HgTe (P3221), (10-10) surface, 9.6 Å film; WC (remark: doubtful: it includes the strain energy of another functional's geometry); surface energy per unit area: 0.49 J/m2
BiLaO3 (R3c), Pb_Bi defect, on 1 of 6 sublattice sites; DFT (PBEsol); unit-cell parameter a: 6.203 Å; unit-cell parameter c: 14.94 Å; mean dopant–neighbour distance over the 6 closest atoms: 2.388 Å; ΔV_atom/V_atom: -0.286 %
ScInN2, (11-20) film, about 7 Å thick; DFT (PBEsol); electron affinity: 3.30 eV
rhenium nitride tetrachloride (I4); r2SCAN meta-GGA; theoretical maximum gap around the Fermi energy: 1.421 eV; theoretical occupied-unoccupied gap: 1.098 eV
CaCl2-type titanium(IV) oxide (Pnnm), H_O defect, doped with 12.5% hydrogen and biaxially strained by -1.5% in the (100) plane; DFT (PBE); unit-cell parameter a: 4.575 Å; unit-cell parameter b: 4.812 Å; unit-cell parameter c: 2.919 Å; mean dopant–neighbour distance over the 3 closest atoms: 2.138 Å; ΔV_atom/V_atom: 1.713 %
corundum-type diindium trioxide (R-3c), (0001)-oriented surface, 7.3 Å thick film; HSE06@PBE; theoretical energy band gap: 2.96 eV [measured: bulk In2O3 (corundum (α), R-3c): optical gap = 3.7 eV]
SnGeO4 (P2/c), (001) surface, 10.1 Å film; HSE06 hybrid DFT; theoretical energy band gap: 2.23 eV
Mg2BiSb3O12 (Cmm2); r2SCAN meta-GGA; mean Sb–neighbor distance (6 nearest neighbors): 1.993 Å
fcc metallic silver, Zn_Ag defect, on 1 of 27 sublattice sites; WC; D(E) averaged from about 0.4 eV below to about 0.4 eV above EF: 0.251 states/eV per atom
AlTh2, (101) thin film, film thickness ~11 Å; DFT (PBEsol); theoretical energy band gap: 0.00 eV
NbZr3Hf2N6 (P2/m), C_N defect (next to 1 Hf, 1 Nb and 4 Zr), on 1 of 12 sublattice sites; DFT (PBE) (remark: doubtful: it includes the strain energy of another functional's geometry); substitution energy E_sub: 1.50 eV
ZrTa2C3 (Immm); DFT (PBE) (remark: doubtful: it includes the strain energy of another functional's geometry); alloy formation enthalpy from the Fm-3m parent compounds TaC and ZrC: -25.35 meV atom⁻¹
tungsten hemiboride (I4/mcm), Ti_W defect, 1-in-16 doping, with -2% equibiaxial strain parallel to (001); PET-OMat-S (machine-learned potential); substitution energy E_sub: -1.06 eV
GeSb2Se4 (R3m), neutral v_Se defect (site 1 of 4), 28-atom cell, μi = μi(pure element); PET-MAD-S 1.6 (machine-learned potential) (remark: doubtful: it includes the strain energy of another functional's geometry); ΔEf: 1.74 eV
Cu3Co3FeNb (P-4m2), Zn_Co defect (next to 4 Co, 4 Cu and 4 Nb), doped with 16.7% zinc; DFT (PBE); D(E) averaged from about 0.4 eV below to about 0.4 eV above EF: 0.890 states/eV per atom; spin polarization around the Fermi energy: -30.39 %; net spin magnetization integrated over the cell: 7.901 Bohr magnetons; largest local spin magnetic moment μ_spin: 2.761 Bohr magnetons
Ag5Mg2 (C2/m), (001)-oriented surface, 6.6 Å thick film; DFT (PBE); D(E) averaged from about 0.2 eV below to about 0.2 eV above EF: 0.334 states/eV per atom
beta-gallium monotelluride; MS2 (remark: doubtful: it includes the strain energy of another functional's geometry); formation enthalpy: -0.34 eV/atom [measured: GaTe (C2/m): formation enthalpy = -78.8 kJ/mol, or -0.40835 eV/atom (298 K, calorimetry)]
SnTaS2Se2 (P2/m), nanosheet, 2L; WC; D(E) averaged from about 0.2 eV below to about 0.2 eV above EF: 0.383 states/eV per atom
ordered CdS0.5Te0.5 (P3m1); Stillinger-Weber (force field); single-crystal elastic constant C44: 25.60 GPa; Poisson's ratio (Voigt–Reuss–Hill average): 0.272; vL (polycrystal): 3.906 km/s; isotropic aggregate VS: 2.186 km/s; Debye temperature (elastic): 235.4 K
SbPO4 (P21/m), sheet, 1 layer; r²SCAN+rVV10; electron affinity: 1.99 eV
GaAl4P5 (Imm2), neutral Ga-on-P antisite (next to 4 Al), 30-atom cell; DFT (PBEsol); mean outward displacement of first-shell atoms from the defect site: 0.103 Å; largest host-atom relaxation distance: 0.127 Å
CsCl-type RhMg (Pm-3m); DFT (PBEsol); unit-cell parameter a: 3.083 Å; density: 7.208 g/cm^3; mean NN distance: 2.670 Å; shortest interatomic contact: 2.670 Å [measured: a = 3.099 Å (diffraction)]
Li5CuO2S (P4/mmm), N substituting for S, 1 in 4; r²SCAN+rVV10; largest local spin magnetic moment μ_spin: 0.549 Bohr magnetons
zinc blende gallium mononitride (F-43m), (110)-oriented surface, 4.8 Å thick film; PET-OMat-S (machine-learned potential); surface energy per unit area: 1.79 J/m2